With DFT-r2SCAN, we obtain for triclinic tantalum diphosphide in No. 2 a computed band gap of 0.00 eV. With DFT-HSE06, we obtain for Rb2NaGaI4 in P2/m a computed band gap of 3.83 eV. With DFT-HSE06, we obtain for triclinic Ag2AsO6V in No. 2 a computed band gap of 2.91 eV. With DD-r2SCANH+SOC, we obtain for tetragonal BiIn2Pt4SbTi4 in No. 82 (uniaxial strain ε = +1.5% along [110]) a computed band gap of 1.02 eV. With DFT-PBEsol, we obtain for rhombohedral CoCuSr2 in No. 160 a computed band gap of 0.00 eV. With r2SCAN+rVV10, we obtain for rhombohedral CNNaO in No. 160 (under 10 GPa) a computed band gap of 5.17 eV. Experimentally, unstrained GeHf2 (I4/mcm) has a band gap of 0 eV (metallic, no gap). With optB88-vdW, we obtain for tetragonal GeHf2 in No. 140 (under uniaxial strain of +1% in the [110] direction, other dimensions fixed) a computed band gap of 0.00 eV. Calculations on rhombohedral F6NiZr in No. 148 with DFT-r2SCAN yield a computed band gap of 3.39 eV.